formula	space group	method	volume per atom [Å³ per atom]	experiment
Ti	Fm-3m	PET-OMAD-S (machine-learned potential)	16.7	Ti (P63/mmc): volume = 17.66 Å³/atom (diffraction)
TlSe-type TlInS2	-	PET-OMAD-S (machine-learned potential)	24.8	TlInS2 (P63/mmc): volume = 23.43 Å³/atom (diffraction)
trigonal KZnLaH6	P3m1	MACE-MPA-0 (machine-learned potential)	11.2	-
trigonal AuCuBrI	P3m1	PBE+D3	25.4	-